Compound & Space group & Functional & Theoretical E$_{g}$ [eV] & measured \\
\hline
B1 Be1 F1 O2 & No. 187 & HSE06 hybrid DFT & 7.18 & - \\
Ca$_{2}$ZrTe$_{4}$ (calcium zirconium telluride) & No. 65 & r2SCAN+rVV10 & 0.58 & - \\
LaNbO4 & I41/a & HSE06 hybrid DFT & 5.88 & LaNbO4 (monoclinic fergusonite, C2/c): band gap = 4.35 eV (powder, UV-vis diffuse reflectance) \\
Al1 Ge1 Se1 & No. 166 & DD-r2SCANH with spin-orbit coupling & 1.57 & - \\
Cl2 Pd3 S4 & No. 12 & HSE06 with spin-orbit coupling & 1.30 & - \\
CoVO$_{3}$ (cobalt vanadium oxide) & No. 2 & r2SCAN meta-GGA & 0.59 & - \\
Ag2 Ge1 S3 & No. 36 & DD-r2SCANH with spin-orbit coupling & 1.80 & band gap = 1.98 eV (optical absorption edge) \\
BaMgSi (barium magnesium silicide) & No. 198 & HSE06 hybrid DFT & 0.96 & - \\
Ta$_{9}$Rh$_{2}$B$_{8}$ (tantalum rhodium boride) & No. 71 & DFT (PBE) & 0.00 & - \\
ThNiP$_{2}$ (thorium nickel phosphide) & No. 129 & r2SCAN meta-GGA & 0.00 & - \\
F1 Hf2 In1 O5 & No. 44 & HSE06 hybrid DFT & 4.85 & - \\
intermetallic ScNiPb & No. 62 & r2SCAN meta-GGA & 0.00 & - \\